Formula, Space group, Case, Functional, Remark, Result, experimental value
BaNi2PAs, I4mm, "(100)-oriented surface, slab thickness = 7.9 Å", PET-OMat-S (machine-learned potential), -, γ_surf 0.59 J/m2, -
AuCuSn2, Pnnm, -, PET-OMat-S (machine-learned potential), -, modulus of rigidity (Hill average) 34.40 GPa; isotropic Young's modulus in the Voigt–Reuss–Hill (VRH) scheme 89.51 GPa, -
WReO4, -, two-dimensional (2D) nanosheet, DFT-PBE, -, work function Φ 5.03 eV, -
Ta2NbC3, P-62m, "(10-11)-oriented surface, slab thickness = 10.0 Å", DFT-PBEsol, -, γ_surf 2.43 J/m2, -
In2AlAs2Sb, Imm2, "(010)-oriented surface, slab thickness = 4.3 Å", DFT-PBE, -, ionization potential (IP) 4.60 eV, -
InSc2AlO6, R3, -, SevenNet-l3i5 (machine-learned potential), -, heat of formation -2.86 eV atom⁻¹, -
La6PbSn, P4/mmm, -, DFT-PBEsol, doubtful: it includes the strain energy of another functional's geometry, heat of formation -0.46 eV atom⁻¹, -
α-cristobalite silicon(IV) oxide, -, "(001)-oriented surface, slab thickness = 10.7 Å", DFT-PBE, -, γ_surf 1.88 J/m2, SiO2 (phase not stated): mean surface energy 0.307 J/m² (silica)
ordered Sn0.2Ge0.7Si0.1, Cm, "neutral Ge vacancy (site 6 of 7), 30-atom simulation cell, with respect to the elemental phases", PET-OMat-S (machine-learned potential), -, defect formation enthalpy ΔHf 2.42 eV, -
RbCd4As3, R-3m, -, SevenNet-l3i5 (machine-learned potential), -, atomic volume 28.4 Å3/atom, "volume 26.70 Å³/atom (200 K, diffraction)"
Al4As2PSb, Pm, -, DFT-PBE, -, ρ 3.501 g cm⁻³; avg. NN distance rNN 2.467 Å; a-axis length 5.785 Å; b-axis lattice constant 4.099 Å; lattice parameter c 8.210 Å; β angle of the conventional unit cell 90.03 degrees, -
ordered PtS0.25Se1.75, -, "Sb replacing Pt (site 1 of 3) in a sheet, site fraction 1/8", hybrid DFT (HSE06), doubtful, total spin moment per cell 1 Bohr magnetons, -